Computed values

Hf3Ti3Ge2Si (space group P-62m, No. 189)
functional: PBEsol+DMFT
maximum PM-phase persistent d-shell moment: 0.122 μB
maximum instantaneous local moment of a d shell: 1.630 μB
quasiparticle mass enhancement: 1.114

Co6PtGe4 (space group P3m1)
functional: optB86b-vdW
magnetic moment per atom: 0.33 μ_B/atom

CClN (space group Pmmn, No. 59)
functional: HSE06+D3
remark: without LO-TO splitting
highest Γ-point phonon frequency: 2350 cm-1
measured: highest zone-centre phonon = 2210 cm⁻¹ (polycrystal, 78 K, Raman)

SrPtCuGa2 (space group P4/nmm, No. 129), +1% equibiaxial strain in (001)
functional: r2SCAN+D3(BJ)-ATM
remark: doubtful
density of states within about 0.2 eV of the Fermi energy: 0.456 states/eV per atom

AgLiZnGeTe4 (space group I-4, No. 82)
functional: BEEF-vdW
remark: doubtful: it includes the strain energy of another functional's geometry
formation energy: -0.33 eV atom⁻¹

SnPt3Te8 (space group P2/m, No. 10)
functional: r2SCAN meta-GGA
distance from tin to the closest atom in its first coordination shell: 2.918 Å
longest Sn–neighbour distance in the first coordination sphere: 2.942 Å

UCo4Sn (space group F-43m, No. 216)
functional: WC
computed VBM–CBM gap: 0.00 eV

Ca2AgAuAs2 (space group Amm2, No. 38)
functional: DFT (PBEsol)
ΔE relative to the P-6m2 configuration: 2.049 meV/atom

ordered RbO2I0.25Cl0.75 (space group Imm2, No. 44), uniaxial strain ε = +1% along [010]
functional: PET-OMAD-S (machine-learned potential)
volume: 20.4 Å^3/atom

TiMo2Se6 (space group P3m1, No. 156), strained +3.6% in shear between [1-100] and [11-20]
functional: r2SCAN+D3(BJ)
density of states within about 0.2 eV of the Fermi energy: 0.142 states/eV per atom
strain energy: 4.802 meV/atom
τ_shear: 2.080 GPa

ordered Ge0.5Sn0.25Si0.25O2 (space group Imm2, No. 44)
functional: DFT (PBEsol)
volume: 9.7 Å^3/atom

BaCdSeTe (space group R3m, No. 160), same cell size and shape as BaSrSeTe
functional: HSE06 hybrid DFT
mean distance to the closest neighbouring atom: 3.106 Å
⟨d⟩ from the Cd site to its 6 NNs: 3.188 Å

ordered AlTe0.5Se0.25S0.25 (space group R3m, No. 160)
functional: r2SCAN+D3(BJ)
average electron effective mass: 0.46 mₑ

In3GaBSb5 (space group R3m, No. 160), [0001] axis strained by -3%, remaining dimensions unchanged
functional: PET-MAD-S 1.6 (machine-learned potential)
strain energy: 8.965 meV/atom
uniaxial tensile stress (negative in compression): -3.233 GPa

LaNi2AsN (space group Cmcm, No. 63)
functional: DFT (PBEsol)
optical reflectivity at a wavelength of 589 nm: 44.09 %
refractive index n (λ = 589 nm): 2.531
Im(ñ) at 589 nm: 2.375
refractive index n (λ = 193 nm): 2.180
Im(ñ) at 193 nm: 1.567

Ni3B2 (space group Immm, No. 71), uniaxial strain ε = +2% along [001]
functional: DFT (PBEsol)
density of states within about 0.2 eV of the Fermi energy: 0.382 states/eV per atom
strain energy: 1.937 meV/atom
uniaxial tensile stress (negative in compression): 3.901 GPa